First-principles data

Q: What does r²SCAN give for rock-salt EuS?
A: The shear modulus (isotropic average) is 41.0 GPa, the E_iso is 98.4 GPa, the isotropic Poisson's ratio is 0.200, the stiffness matrix element C11 is 141 GPa, the stiffness matrix element C12 is 11.2 GPa and the stiffness matrix element C13 is 11.2 GPa.
As measured, EuS (Fm-3m) has a C11 of 130 GPa (ultrasonic velocity) and a C12 of 11 GPa (ultrasonic velocity).

Q: What does BLYP give for AgSbO3 (Fd-3m)?
A: The E_form is -0.93 eV/atom.

Task: estimate the revPBE result for sodium β-alumina (NaAl11O17).
Answer: unit-cell parameter a 5.683 Å and cell length c 22.931 Å
In the lab, it shows a = 5.59, c = 22.5 Å (D5_6).

Q: What does GGA-PBE give for cubic LuIr2 (Fd-3m)?
A: The E_form is -0.79 eV/atom.

Task: estimate the HSE06+D3 result for α-MoO3 (Pnma) (remark: D3 may have made this false).
Answer: E_form -1.78 eV/atom
Measurements on it find a formation enthalpy of -745.3 kJ/mol (298 K, Kubaschewski thermochemical tables).

Task: estimate the r²SCAN result for orthorhombic BiSeI (Pnma).
Answer: unit-cell parameter a 8.969 Å, unit-cell parameter b 4.256 Å and cell length c 11.030 Å
In experiments on it, a = 8.707, b = 4.22, c = 10.584 Å (on the paper's own axes).

Task: estimate the r²SCAN result for CeTe3 (Cmcm).
Answer: spin moment per Ce atom 0.95 μ_B

Task: estimate the B3LYP result for Heusler Ni2MnIn.
Answer: unit-cell parameter a 6.150 Å
When it is measured, a = 6.071 Å (L2_1, X-ray diffraction).